DFT results

crystal & space group & theory & remark & result & lab value \\
\hline
Mg4V3O10(AsO4) & Cm & DFT-r2SCAN & without LO-TO splitting & highest phonon wavenumber at q = 0 (without LO–TO splitting) 988 1/cm & - \\
Li2CuSb & #216 & r2SCAN+rVV10 & - & magnetic moment per atom 0.00 μB/atom & - \\
CaYAu2 & Fm-3m & DFT-r2SCAN & - & ΔEf -0.86 eV atom⁻¹ & - \\
KLa3O2N2 & #8 & r2SCAN+rVV10 & - & magnetic moment per atom 0.00 μB/atom & - \\
Ga2SbSeBr & Pmn21 & DFT-HSE06 & - & calculated minimum direct band gap 1.25 eV; ρ_calc 4.40 g cm⁻³ & - \\
Na2O & Fm-3m & rev-vdW-DF2 & - & ΔEf -1.33 eV atom⁻¹ & formation enthalpy = -99.4 kcal/mol (anti-fluorite, 298 K) \\
WMn2B4 & #71 & phonons alone in PBEsol, with the spins held in order, at 300 K & - & phonon-limited electrical resistivity at 300 K 12.27 μΩ-cm; mean free path of conduction electrons at 300 K limited by lattice vibrations alone 15.5 nm & - \\
In3AsS3 & #38 & DFT-HSE06 & - & calculated minimum direct band gap 1.51 eV & - \\
Mg4AlB & P6/mmm & DFT-PBE & - & cell volume per atom 19.9 Å³ per atom & - \\
NaBiS2 & I41/amd & DFT-HSE06 & - & calculated bandgap energy 1.21 eV & NaBiS2 (alloy, Fm-3m): band gap = 1.4 eV (nanostructure, optical absorption) \\
TlLuZrF10 & #4 & DFT-r2SCAN & without LO-TO splitting & highest phonon wavenumber at q = 0 (without LO–TO splitting) 603 1/cm & - \\
Ho2ZnTiO6 & #11 & DFT-PBEsol & - & ε∞ 5.41; lowest optical phonon frequency ω_opt(Γ) 77 1/cm; maximum phonon frequency ω_max at Γ (with NAC) 708 1/cm; mean polar phonon frequency 169 1/cm & - \\
cubic indium phosphide & #216 & r2SCAN+rVV10 & - & electron effective mass m* 0.09 mₑ & electron mass = 0.08 m_e (cubic) \\
lithium peroxide & #71 & DFT-r2SCAN & - & calculated minimum direct band gap 3.02 eV & Li2O2 (P63/mmc): optical gap = 3.0 eV (powder, 295 K, UV/Vis diffuse reflectance) \\
KBaAu4 & #191 & DFT-r2SCAN & - & electrical resistivity at 300 K 19.6 μΩ-cm & - \\
Zr5Pb3Se & #193 & phonons alone in r2SCAN, at 300 K & - & electron λ_mfp(300 K) 7.8 nm & - \\
BaMg2F6 & #225 & DFT-HSE06 & - & ε∞ 2.05; lowest optical phonon frequency ω_opt(Γ) 90 1/cm; maximum phonon frequency ω_max at Γ (with NAC) 559 1/cm & - \\
PaSnN3 & #161 & optB86b-vdW & - & magnetic moment per atom 0.00 μB/atom & - \\
ZrTa2Mo & #225 & r2SCAN+rVV10 & - & magnetic moment per atom 0.00 μB/atom & - \\
MnCrN2 & #123 & PBEsol, harmonic & - & GGA-PBEsol frequency of the leading phonon instability (negative, 0 if absent) -99 1/cm; highest phonon frequency calculated with PBEsol 636 1/cm & - \\
Ti2SiAs3 & #115 & DFT-PBE & - & magnetic moment per atom 0.00 μB/atom & - \\
stibioclaudetite (SbAsO3) & P21/c & HSE06+D3 & - & ΔEf -1.23 eV atom⁻¹ & - \\
SrInPO4 & #62 & DFT-HSE06 & - & calculated bandgap energy 3.95 eV & - \\
B-vanadium(V) oxide & - & r2SCAN+rVV10 & - & cell volume per atom 10.1 Å³ per atom & V2O5 (Pmmn): volume = 12.80 Å³/atom (292 K, diffraction) \\
AlPS4 & P-42c & DFT-r2SCAN & - & magnetic moment per atom 0.00 μB/atom & - \\
Li2LaTa2O7 & #139 & r2SCAN, from the Fermi surface & - & direction-averaged plasma frequency 2.60 eV & - \\
HgNiBr4 & R-3m & DFT-HSE06 & - & calculated bandgap energy 3.07 eV & - \\
AgHg3SbO6 & R-3c & DFT-r2SCAN & - & ΔEf -0.74 eV atom⁻¹ & - \\
KLiO & #129 & DFT-HSE06 & - & calculated bandgap energy 3.17 eV & - \\
Rb2Ga2Sb2O7 & #164 & DFT-r2SCAN & - & ρ_calc 4.46 g cm⁻³; signed distance to the hull of all other phases (positive above) -38 meV atom⁻¹; cohesive energy (E_coh) 4.32 eV atom⁻¹ & - \\
Ca3Zn6Ga5 & #12 & DFT-r2SCAN & - & ΔEf -0.33 eV atom⁻¹ & - \\
Li2MgPb3 & #65 & DFT-r2SCAN & - & ΔEf -0.25 eV atom⁻¹ & - \\